{"compound": "tetragonal perovskite O₃SnTi", "space_group": "P4mm, No. 99", "method": "r2SCAN", "electronic contribution to the dielectric constant": 6.12, "vibrational part of the static dielectric constant": 51.6, "refr. index": 2.47, "linear birefringence": 0.002, "reflectance in the transparent region below the gap": 0.180, "electronic contribution to the polarizability [Å³ per formula unit]": 9.98}
{"compound": "AuCoNa₄O₅", "space_group": "Cmcm, No. 63", "method": "HSE06", "electronic contribution to the dielectric constant": 3.45, "refr. index": 1.86, "linear birefringence": 0.236, "reflectance in the transparent region below the gap": 0.090, "electronic contribution to the polarizability [Å³ per formula unit]": 15.3}
{"compound": "AlVO4", "space_group": "I-4", "method": "r2SCAN", "electronic contribution to the dielectric constant": 2.47, "vibrational part of the static dielectric constant": 1.98, "refr. index": 1.57, "linear birefringence": 0.002, "reflectance in the transparent region below the gap": 0.050, "electronic contribution to the polarizability [Å³ per formula unit]": 9.60}
{"compound": "CuGeRhS₄", "space_group": "Imma, No. 74", "method": "r2SCAN", "electronic contribution to the dielectric constant": 12.3, "vibrational part of the static dielectric constant": 3.26, "refr. index": 3.51, "linear birefringence": 0.084, "reflectance in the transparent region below the gap": 0.310, "electronic contribution to the polarizability [Å³ per formula unit]": 22.8}
{"compound": "Ga₅O₁₄SiY₃", "space_group": "P3, No. 143", "method": "HSE06", "electronic contribution to the dielectric constant": 3.45, "refr. index": 1.86, "linear birefringence": 0.027, "reflectance in the transparent region below the gap": 0.090, "electronic contribution to the polarizability [Å³ per formula unit]": 29.3}
{"compound": "GdKO₁₂P₄", "space_group": "C2/c, No. 15", "method": "HSE06", "electronic contribution to the dielectric constant": 2.55, "refr. index": 1.60, "linear birefringence": 0.011, "reflectance in the transparent region below the gap": 0.053, "electronic contribution to the polarizability [Å³ per formula unit]": 19.4}
{"compound": "Ga₂Mg₃Se₆", "space_group": "R3, No. 146", "method": "r2SCAN and r2SCAN+rVV10", "electronic contribution to the dielectric constant": 5.23, "vibrational part of the static dielectric constant": 2.89, "refr. index": 2.29, "linear birefringence": 0.016, "reflectance in the transparent region below the gap": 0.153, "electronic contribution to the polarizability [Å³ per formula unit]": 40.0}
{"compound": "B₁₁Li₆O₂₂Rb₅", "space_group": "C2, No. 5", "method": "HSE06", "electronic contribution to the dielectric constant": 2.33, "refr. index": 1.53, "linear birefringence": 0.033, "reflectance in the transparent region below the gap": 0.043, "electronic contribution to the polarizability [Å³ per formula unit]": 39.8}
{"compound": "Sr2CrSnO6", "space_group": "C2/m", "method": "HSE06", "electronic contribution to the dielectric constant": 4.75, "refr. index": 2.18, "linear birefringence": 0.130, "reflectance in the transparent region below the gap": 0.138, "electronic contribution to the polarizability [Å³ per formula unit]": 16.2}
{"compound": "zinc-blende BeSe", "space_group": "F-43m", "method": "HSE06", "electronic contribution to the dielectric constant": 5.57, "refr. index": 2.36, "linear birefringence": 0.000, "reflectance in the transparent region below the gap": 0.164, "electronic contribution to the polarizability [Å³ per formula unit]": 4.96, "observed": "electronic permittivity 6.1"}
{"compound": "BaBiFMn", "space_group": "P4/nmm, No. 129", "method": "r2SCAN+rVV10 and PBEsol+U", "electronic contribution to the dielectric constant": 8.39, "vibrational part of the static dielectric constant": 5.92, "refr. index": 2.90, "linear birefringence": 0.676, "reflectance in the transparent region below the gap": 0.237, "electronic contribution to the polarizability [Å³ per formula unit]": 17.0}
{"compound": "IrO₆PtSr₂", "space_group": "C2/m, No. 12", "method": "r2SCAN and HSE06", "electronic contribution to the dielectric constant": 9.71, "vibrational part of the static dielectric constant": 10.2, "refr. index": 3.12, "linear birefringence": 1.126, "reflectance in the transparent region below the gap": 0.264, "electronic contribution to the polarizability [Å³ per formula unit]": 24.1}